DFT results

r²SCAN predicts that scandium arsenate (P2_1/c) has an onset of strong absorption (10 per μm) of 4.169 eV, a reflectance at 589 nm of 13.61 %, a refractive index at 589 nm of 2.169, an extinction coefficient at 589 nm of 0.000, a refractive index at 193 nm of 2.310 and an extinction coefficient at 193 nm of 1.040. HSE gives a neutral vacancy on the S sublattice (site 2 of 2) in Ta6CoC3S6 (C2/m) (32-atom supercell) a density of states within about 0.4 eV of the Fermi level of 0.203 states/eV per atom, a spin polarisation near the Fermi level of -3.72 %, a net spin moment of the cell of 3.861 μB and a largest spin moment on one atom of 1.883 μB. r²SCAN gives a substitutional Nb impurity at the Si site in silica (P6_322) (site fraction 1/12) a lattice constant a of 5.106 Å, a lattice constant c of 8.701 Å and a change in volume per atom of 4.407 %. HSE predicts that 3R-silver aluminate has a calculated widest gap near the Fermi level of 2.828 eV and a calculated gap between filled and empty levels of 2.828 eV. In the lab, it shows a band gap of 3.2 eV (3-layer polytype, powder, diffuse reflectance). r2SCAN+rVV10 gives a neutral P self-interstitial in Ni12P5 (P-1) (34-atom host supercell, P-rich regime) a formation energy of 2.51 eV. BEEF-vdW predicts that a substitutional Ga impurity at the Pb site in Ca5Pb3 (P6_3/mcm) (site fraction 1/12) (remark: doubtful: it includes the strain energy of another functional's geometry) has a substitution energy of 0.41 eV. r2SCAN50 gives ZrSn4S2Se8 (P3m1) a calculated widest gap near the Fermi level of 3.304 eV and a calculated gap between filled and empty levels of 3.304 eV. CAM-B3LYP gives Sc4Te3SeCl4 (Fmm2) (remark: doubtful: it includes the strain energy of another functional's geometry) an energy of mixing from ScSeCl and ScTeCl in the Pmmn structure of 10.99 meV/atom.